Simulation summary

r²SCAN+rVV10 run on tetragonal NaAl3P2Se2 in P-4m2, #115 finished: volume = 23.3 Å³/atom
r²SCAN run on tetragonal SrFe2Se4 in I-4, #82 finished: volume = 27.6 Å³/atom
r²SCAN+U run on monoclinic RbCuCoF7 in Pc, #7 finished: volume = 13.5 Å³/atom
r²SCAN run on tetragonal W2B in I4/mcm, #140 finished: volume = 12.3 Å³/atom [measured: volume = 12.26 Å³/atom (diffraction)]
r²SCAN run on In2ZrI6 in P21/c finished: volume = 41.6 Å³/atom
r²SCAN run on CaMgZr2N4 in R-3m finished: volume = 12.4 Å³/atom
r²SCAN run on orthorhombic TlCrO3 in Pnma, #62 finished: volume = 11.1 Å³/atom
HSE06 run on Fe3VO6 in Pna21 finished: volume = 10.6 Å³/atom